Simulation summary

Sn4S3Se [R-3m], at 1.5 GPa; DFT-PBE; cell volume per atom 25.0 A^3/atom
anti-Ruddlesden-Popper Ca4OSb2 [#139]; DFT-PBEsol; cell volume per atom 24.9 A^3/atom [lab value: volume 25.53 Å³/atom (diffraction)]
Mg2O5Zn3 [#160]; DFT-PBE; cell volume per atom 12.3 A^3/atom
NbP (niobium monophosphide) [#109]; DFT-r2SCAN; cell volume per atom 16.0 A^3/atom